Simulation summary

formula	space group	case	theory	remark	result	experimental value
KIn2CP	P4mm	ε_biax = -1.5% in the (110) plane	DFT (r2SCAN)	doubtful	density of states within about 0.2 eV of the Fermi energy 0.097 states/eV per atom	-
Ti2SeTe3	P21/m	-	DFT (r2SCAN)	doubtful: it includes the strain energy of another functional's geometry	E_f -0.94 eV atom⁻¹	-
SiGe	Cm	-	DFT (PBEsol)	-	lattice parameter a 14.59 Å; cell length b 3.914 Å; lattice parameter c 6.776 Å; crystal density 3.904 g/cm³; avg. NN distance rNN 2.388 Å; β (conventional cell) 117.6 degrees	-
β-quartz SiO2	-	ε_biax = +0.75% in the (10-10) plane	DFT (PBEsol)	-	ΔE vs. the undeformed cell 0.962 meV/atom; average in-plane normal stress (+ tensile, − compressive) 1.540 GPa	-
MnSe	Pmc21	-3% [100] uniaxial strain	DFT (r2SCAN)	-	maximum local spin moment 4.160 μ_B	-
Mn3SnC	Pm-3m	-	DFT (PBE)	-	lattice parameter a 3.895 Å; crystal density 8.304 g/cm³; avg. NN distance rNN 2.109 Å; d_min(Mn–first shell) 1.948 Å; longest Mn–neighbour distance in the first coordination sphere 1.948 Å	a = 3.989 Å (cubic antiperovskite, powder, 300 K, x-ray diffraction)
CaMnPt6Al3	P63/mmc	-	DFT (PBE)	-	total magnetic moment per atom 0.00 Bohr magnetons per atom	-
zinc-blende AlP	-	+1.6% [110] uniaxial strain	DFT (PBEsol)	-	min. optical phonon freq. at Γ (imag. as negative) 429.4 cm^-1; ε∞ (isotropic average) 8.357; long-wavelength refractive index n∞ averaged over polarisation directions 2.891	unstrained AlP (zinc-blende, F-43m): electronic permittivity = 7.5; unstrained AlP (zincblende, F-43m): refractive index = 3 (298 K)
Ca2FeTl2O6	Cmce	-	PBE+U	-	lattice parameter a 5.391 Å; cell length b 20.56 Å; lattice parameter c 5.755 Å	-
Ga2TeSe	P-6m2	at 4 GPa	rVV10	without LO-TO splitting	maximum zone-center phonon frequency (no LO-TO splitting) 297 cm^-1	-
SbVAs2Cl2	P3m1	-	PBE+D3(BJ)	-	density of states within about 0.2 eV of the Fermi energy 0.488 states/eV per atom; spin polarization P close to the Fermi level -27.18 %; maximum local spin moment 0.600 μ_B	-
NbVO5	Cc	+4.5% [001] uniaxial strain	DFT (PBE)	-	average volume per atom 12.0 A^3/atom	-